First-principles data

Compound	Symmetry	Case	Functional	Remark	Result	lab value
PtSn3S7Se	R3m	-	DFT-PBEsol	-	Debye temperature Θ_D from the average sound velocity 268.5 K	-
GaAl3AsSb3	P3m1, trigonal	-	DFT-r2SCAN	without LO-TO splitting	highest-frequency Γ mode without LO–TO splitting 356 cm⁻¹	-
TaRhZn2	P4mm, tetragonal	-	DFT-PBEsol	-	electron-phonon resistivity at 300 K 43.6 μΩ cm	-
CsRb2Au3	P4/mmm, tetragonal	-	PET-OMat-S (machine-learned potential)	-	C44 6.90 GPa; VRH Poisson's ratio 0.251; v_L (polycrystal) 1.796 km/s; transverse elastic wave velocity in the polycrystal 1.036 km/s; Debye temperature Θ_D from the average sound velocity 101.4 K	-
ZnNiGaAl	P4mm, tetragonal	-	DFT-PBEsol	-	lowest q = 0 optical phonon frequency ν_opt (minus sign if imaginary) 126.1 cm⁻¹	-
titanite-type CaGe2O5	C2/c, monoclinic	ε_[010] = -3%, uniaxial	DFT (LDA)	-	volume per atom 10.8 Å^3/atom	unstrained CaGe2O5 (P1): volume = 11.28 Å³/atom (diffraction)
Rh2CoAl3	P4/mmm, tetragonal	-	DFT (LDA)	-	volume per atom 12.3 Å^3/atom	-
Na4ZnAs2	R-3m	-2.4% biaxial strain in the (0001) plane	DFT-PBEsol	-	volume per atom 25.5 Å^3/atom	-
alpha-ZnP2	P43212, tetragonal	ε_[001] = -1.5%, uniaxial	DFT-r2SCAN	-	average lateral strain 0.413 %	-
WRuAl2	P4/mmm, tetragonal	-	DFT-PBEsol	-	ρλ figure of merit for c-axis transport 15.08 10⁻¹⁶ Ω m²	-
1T-HfSe2	P-3m1	at 2 GPa	r²SCAN0	-	theoretical lowest direct bandgap 2.929 eV	HfSe2 (1T, P-3m1) at ambient pressure: smallest direct gap = 2.02 eV (reflectivity)
Hf2N2S	Immm, orthorhombic	ε_[010] = -2.4%, uniaxial	DFT-r2SCAN	-	volume per atom 16.3 Å^3/atom	-
TiMnRhGe	F-43m, cubic	+0.8% biaxial strain parallel to (001)	DFT (LDA)	without LO-TO splitting	highest-frequency Γ mode without LO–TO splitting 270 cm⁻¹	-
MgHgS2	R-3m	-	PBEsol+D3(BJ)	-	electron effective mass m* 0.38 m0	-
HfAg2	P4/nmm, tetragonal	P = 7.5 GPa	DFT-PBEsol	without LO-TO splitting	highest-frequency Γ mode without LO–TO splitting 190 cm⁻¹	-
Ga4PSb3	R3m, rhombohedral	-	DFT-r2SCAN	-	lattice constant a 4.224 Å; unit cell dimension c 41.38 Å; volumetric mass density 5.261 g/cc; ⟨d_NN⟩ 2.540 Å	-
ZnHgSeTe	P3m1	-3% biaxial strain in the (001) plane	PET-OMAD-S (machine-learned potential)	-	lowest q = 0 optical phonon frequency ν_opt (minus sign if imaginary) 14.28 cm⁻¹	-
K2SnF6	P-31m, trigonal	-	r²SCAN+D3(BJ)-ATM	-	volume per atom 17.5 Å^3/atom	-
Zr2PdAs3	P-4m2, tetragonal	-	PET-MAD-S 1.6 (machine-learned potential)	-	lowest q = 0 optical phonon frequency ν_opt (minus sign if imaginary) 59.03 cm⁻¹	-
YPd2As2	P-3m1, trigonal	keeping the YCu2As2 lattice	OFR2	-	N(E) within ~0.2 eV of E_F 0.518 states/eV per atom	-
CaMgAgAuCd	C2221, orthorhombic	-	PET-OMAD-S (machine-learned potential)	-	E_form -0.39 eV per atom	-
LaLu5WO12	P1, triclinic	-	DFT-HSE06	-	theoretical lowest direct bandgap 4.402 eV	-
Tl2HfZrS4Cl2	Pm	-	HISS	-	shear modulus (VRH average) 12.22 GPa; aggregate Young's modulus Y (VRH) 32.34 GPa; highest phonon frequency at q = 0 for the cell used in the calculation 343.5 cm⁻¹; ΔE_mix vs. P21/m TlHfS2Cl and P21/m TlZrS2Cl 0.152 meV/atom; VRH Poisson's ratio 0.323; v_L (polycrystal) 2.940 km/s	-
CuHg2BSe4	I-4, tetragonal	-	DFT-PBEsol	-	E_form -0.15 eV per atom	-
Ti3TaNb2W3Al3	Cmm2, orthorhombic	-	DFT-PBEsol	-	E_form -0.23 eV per atom	-
SrScS2Cl	C2/m	-	PET-MAD-S 1.6 (machine-learned potential)	-	volume per atom 26.4 Å^3/atom	-
RbCdClBr2	P21/m, monoclinic	-0.75% biaxial strain parallel to (001)	PET-OMAD-S (machine-learned potential)	-	volume per atom 31.5 Å^3/atom	-
SnGe	R-3m, rhombohedral	-1% biaxial strain parallel to (0001)	DFT-r2SCAN	-	volume per atom 28.7 Å^3/atom	-
Sc4Bi2AsTe	Cmmm, orthorhombic	-	r²SCAN+SOC	-	N(E) within ~0.4 eV of E_F 0.404 states/eV per atom; ΔE_mix vs. Cmmm Sc4Bi3Te and Cmmm Sc4As3Te 13.18 meV/atom	-
GeSiC2	P-6m2, hexagonal	ε_[11-20] = -1%, uniaxial	r²SCAN+D3(BJ)	-	lowest q = 0 optical phonon frequency ν_opt (minus sign if imaginary) 34.37 cm⁻¹	-
InAl2N3	I-4m2, tetragonal	ε_[110] = +1.5%, uniaxial	DFT-HSE06	-	theoretical E_g 2.89 eV	-
Li2CdSiSe2STe	Cm, monoclinic	-	SevenNet-l3i5 (machine-learned potential)	-	volume per atom 25.2 Å^3/atom	-